CuC6N2H16Br4 (P-1): calculated and measured properties

### Volume
| source | value | notes |
|---|---|---|
| r2SCAN+rVV10 | 11.38 Å³/atom | calculated |
| experiment | 11.95 Å³/atom | 293 K, diffraction |